{"compound": "Sc2In2AlN5", "space_group": "R-3m", "system": "Ti dopant on a Sc site (Ti_Sc), on 1 of 8 sublattice sites", "method": "DFT-LDA", "theoretical maximum bandgap in the neighbourhood of the Fermi energy [eV]": 1.053, "theoretical energy of the lowest unoccupied state relative to the highest occupied state [eV]": 0.000}
{"compound": "La2YLuO6", "space_group": "P21/c", "method": "HISS", "theoretical maximum bandgap in the neighbourhood of the Fermi energy [eV]": 7.205, "theoretical energy of the lowest unoccupied state relative to the highest occupied state [eV]": 7.205}
{"compound": "CaMnGe2O7", "space_group": "C2", "system": "neutral O monovacancy (V_O) (site 2 of 4), 33-site supercell", "method": "HSE", "theoretical maximum bandgap in the neighbourhood of the Fermi energy [eV]": 1.970, "theoretical energy of the lowest unoccupied state relative to the highest occupied state [eV]": 1.970, "total magnetic moment per cell [Bohr magnetons]": 9, "maximum site-projected spin moment [Bohr magnetons]": 3.392}
{"compound": "Mg3ZnSe4", "space_group": "P-43m", "system": "Te dopant on a Se site (Te_Se), on 1 of 16 sublattice sites", "method": "BLYP+D3(BJ)", "theoretical maximum bandgap in the neighbourhood of the Fermi energy [eV]": 2.306, "theoretical energy of the lowest unoccupied state relative to the highest occupied state [eV]": 2.306}
{"compound": "Cs2IrPdO6", "space_group": "P-3m1", "method": "HSE", "remark": "not the ground state", "theoretical maximum bandgap in the neighbourhood of the Fermi energy [eV]": 1.911, "theoretical energy of the lowest unoccupied state relative to the highest occupied state [eV]": 1.911, "maximum site-projected spin moment [Bohr magnetons]": 1.362}
{"compound": "antifluorite Mg2C", "system": "W dopant on a Mg site (W_Mg), on 1 of 32 sublattice sites", "method": "M05", "remark": "doubtful: the moment doesn't fit the electron count, so bands are partly filled on this k-mesh", "theoretical maximum bandgap in the neighbourhood of the Fermi energy [eV]": 1.024, "theoretical energy of the lowest unoccupied state relative to the highest occupied state [eV]": 0.000, "total magnetic moment per cell [Bohr magnetons]": 3.25, "maximum site-projected spin moment [Bohr magnetons]": 1.258}
{"compound": "Sn3Ge6Si14P", "space_group": "P1", "system": "short dopant–dopant distance", "method": "HSE", "theoretical maximum bandgap in the neighbourhood of the Fermi energy [eV]": 0.366, "theoretical energy of the lowest unoccupied state relative to the highest occupied state [eV]": 0.366}
{"compound": "KNaLaNbO5", "space_group": "P4/nmm", "system": "Sn substituting for Nb, 1 in 4", "method": "AM05", "theoretical maximum bandgap in the neighbourhood of the Fermi energy [eV]": 3.645, "theoretical energy of the lowest unoccupied state relative to the highest occupied state [eV]": 0.000}
{"compound": "GaAl6As7", "space_group": "R3", "system": "neutral Al vacancy (site 2 of 2), 56-atom cell", "method": "HSE06+SOC", "theoretical maximum bandgap in the neighbourhood of the Fermi energy [eV]": 1.056, "total magnetic moment per cell [Bohr magnetons]": 2.947, "maximum site-projected spin moment [Bohr magnetons]": 0.288, "largest single-atom μ_orb (magnitude) [Bohr magnetons]": 0.006}
{"compound": "CdHgZnTe3", "space_group": "P3m1", "system": "neutral Te monovacancy (V_Te) (site 6 of 6), 36-site supercell", "method": "HSE", "theoretical maximum bandgap in the neighbourhood of the Fermi energy [eV]": 0.889, "theoretical energy of the lowest unoccupied state relative to the highest occupied state [eV]": 0.889}
{"compound": "K2PtC6N6", "space_group": "P-31m", "method": "optB86b-vdW", "theoretical maximum bandgap in the neighbourhood of the Fermi energy [eV]": 5.763, "theoretical energy of the lowest unoccupied state relative to the highest occupied state [eV]": 5.763}
{"compound": "HfZr3S6Se2", "space_group": "P1", "system": "neutral native Se interstitial (Se_i), 24-site supercell", "method": "rVV10", "remark": "doubtful: it relaxed to a cell whose proportions differ from the given one's by over 8%", "theoretical maximum bandgap in the neighbourhood of the Fermi energy [eV]": 0.526, "theoretical energy of the lowest unoccupied state relative to the highest occupied state [eV]": 0.526}
{"compound": "rhombohedral Bi2Se3", "space_group": "R-3m", "method": "vdW-DF-C09", "theoretical maximum bandgap in the neighbourhood of the Fermi energy [eV]": 0.374, "theoretical energy of the lowest unoccupied state relative to the highest occupied state [eV]": 0.374, "experimental value": "band gap = 0.27 eV (tetradymite, 298 K)"}
{"compound": "BiTaO4", "space_group": "P-1", "system": "As substituting for Bi (site 1 of 2), 1 in 4", "method": "mBJ", "theoretical maximum bandgap in the neighbourhood of the Fermi energy [eV]": 3.900, "theoretical energy of the lowest unoccupied state relative to the highest occupied state [eV]": 3.900, "experimental value": "undoped BiTaO4 (P-1): band gap = 2.77 eV (powder, UV-visible diffuse reflectance)"}
{"compound": "KGaCr2O8", "space_group": "C2/m", "method": "r²SCAN", "theoretical maximum bandgap in the neighbourhood of the Fermi energy [eV]": 2.634, "theoretical energy of the lowest unoccupied state relative to the highest occupied state [eV]": 2.634}
{"compound": "InAl3As2Sb2", "space_group": "Cmm2", "system": "Si substituting for As, 12.5% Si", "method": "PBEsol+D3", "theoretical maximum bandgap in the neighbourhood of the Fermi energy [eV]": 0.539, "theoretical energy of the lowest unoccupied state relative to the highest occupied state [eV]": 0.000}
{"compound": "BeZnSi2P4", "space_group": "I-4", "method": "r²SCAN+rVV10", "theoretical maximum bandgap in the neighbourhood of the Fermi energy [eV]": 1.540, "theoretical energy of the lowest unoccupied state relative to the highest occupied state [eV]": 1.540}
{"compound": "CaSc2MoO6", "space_group": "R3", "system": "N dopant on an O site (N_O) (4-fold site), on 1 of 24 sublattice sites", "method": "HISS", "remark": "doubtful: the cell isn't fully relaxed", "theoretical maximum bandgap in the neighbourhood of the Fermi energy [eV]": 2.989, "theoretical energy of the lowest unoccupied state relative to the highest occupied state [eV]": 2.989, "total magnetic moment per cell [Bohr magnetons]": 7, "maximum site-projected spin moment [Bohr magnetons]": 1.270}
{"compound": "CdZnSeTe", "space_group": "Pmn21", "system": "Ga substituting for Zn, 12.5% Ga", "method": "HSE", "theoretical maximum bandgap in the neighbourhood of the Fermi energy [eV]": 0.862, "theoretical energy of the lowest unoccupied state relative to the highest occupied state [eV]": 0.000}
{"compound": "Cs2CdS2", "space_group": "Ibam", "system": "Br dopant on a S site (Br_S), on 1 of 12 sublattice sites", "method": "HSE", "theoretical maximum bandgap in the neighbourhood of the Fermi energy [eV]": 1.764, "theoretical energy of the lowest unoccupied state relative to the highest occupied state [eV]": 0.847, "total magnetic moment per cell [Bohr magnetons]": 1, "maximum site-projected spin moment [Bohr magnetons]": 0.182}
{"compound": "Ba3GeO5", "space_group": "P-43m", "system": "In dopant on a Ge site (In_Ge), on 1 of 4 sublattice sites", "method": "r²SCAN+D3(BJ)-ATM", "theoretical maximum bandgap in the neighbourhood of the Fermi energy [eV]": 3.121, "theoretical energy of the lowest unoccupied state relative to the highest occupied state [eV]": 0.000}
{"compound": "Pb2SnS2Te", "space_group": "P-3m1", "system": "neutral Sn-on-Pb antisite, 24-atom cell", "method": "TASK", "theoretical maximum bandgap in the neighbourhood of the Fermi energy [eV]": 0.855, "theoretical energy of the lowest unoccupied state relative to the highest occupied state [eV]": 0.855}
{"compound": "cubic Mg2Ge", "system": "Rh dopant on a Mg site (Rh_Mg), dopant: Rh, 6.25%", "method": "HSE", "theoretical maximum bandgap in the neighbourhood of the Fermi energy [eV]": 0.275, "theoretical energy of the lowest unoccupied state relative to the highest occupied state [eV]": 0.000, "experimental value": "undoped Mg2Ge (Fm-3m): band gap = 0.54 eV (polycrystal)"}
{"compound": "BeV2O6", "space_group": "C2", "system": "N substituting for O (site 3 of 3), 4.17% N", "method": "DSH", "theoretical maximum bandgap in the neighbourhood of the Fermi energy [eV]": 3.767, "theoretical energy of the lowest unoccupied state relative to the highest occupied state [eV]": 3.767, "total magnetic moment per cell [Bohr magnetons]": 1, "maximum site-projected spin moment [Bohr magnetons]": 0.744}
{"compound": "tetragonal perovskite KNbO3", "system": "Cr dopant on a Nb site (Cr_Nb), dopant: Cr, 25%", "method": "mBJ", "theoretical maximum bandgap in the neighbourhood of the Fermi energy [eV]": 1.234, "theoretical energy of the lowest unoccupied state relative to the highest occupied state [eV]": 1.234}
{"compound": "Li2MgMnF6", "space_group": "R3", "system": "Cd dopant on a Li site (Cd_Li) (site 1 of 2), on 1 of 8 sublattice sites", "method": "r²SCAN+rVV10", "theoretical maximum bandgap in the neighbourhood of the Fermi energy [eV]": 1.456, "theoretical energy of the lowest unoccupied state relative to the highest occupied state [eV]": 0.456}
{"compound": "HfSnS3Se", "space_group": "P-1", "system": "Cl dopant on a Se site (Cl_Se), on 1 of 4 sublattice sites", "method": "HSE06+D3(BJ)", "theoretical maximum bandgap in the neighbourhood of the Fermi energy [eV]": 1.422, "theoretical energy of the lowest unoccupied state relative to the highest occupied state [eV]": 0.000}
{"compound": "La3YO6", "space_group": "R-3", "system": "N dopant on an O site (N_O) (site 1 of 2), on 1 of 24 sublattice sites", "method": "HSE", "theoretical maximum bandgap in the neighbourhood of the Fermi energy [eV]": 2.352, "theoretical energy of the lowest unoccupied state relative to the highest occupied state [eV]": 2.352, "total magnetic moment per cell [Bohr magnetons]": 1, "maximum site-projected spin moment [Bohr magnetons]": 0.765}
{"compound": "LaYO3", "space_group": "Imma", "method": "vdW-DF-cx", "theoretical maximum bandgap in the neighbourhood of the Fermi energy [eV]": 3.757, "theoretical energy of the lowest unoccupied state relative to the highest occupied state [eV]": 3.757}
{"compound": "Mg3MnO4", "space_group": "Cmmm", "system": "Al dopant on a Mn site (Al_Mn), on 1 of 8 sublattice sites", "method": "r²SCAN", "remark": "doubtful: the moment doesn't fit the electron count, so bands are partly filled on this k-mesh", "theoretical maximum bandgap in the neighbourhood of the Fermi energy [eV]": 2.241, "theoretical energy of the lowest unoccupied state relative to the highest occupied state [eV]": 0.000}
{"compound": "KGeF2Cl", "space_group": "P21/m", "system": "neutral F monovacancy (V_F), 40-site supercell", "method": "HSE", "theoretical maximum bandgap in the neighbourhood of the Fermi energy [eV]": 2.291, "theoretical energy of the lowest unoccupied state relative to the highest occupied state [eV]": 1.679, "total magnetic moment per cell [Bohr magnetons]": 1, "maximum site-projected spin moment [Bohr magnetons]": 0.121}
{"compound": "Na3Mn2SbO6", "space_group": "C2/m", "method": "HSE", "theoretical maximum bandgap in the neighbourhood of the Fermi energy [eV]": 2.746, "theoretical energy of the lowest unoccupied state relative to the highest occupied state [eV]": 2.746, "maximum site-projected spin moment [Bohr magnetons]": 4.439}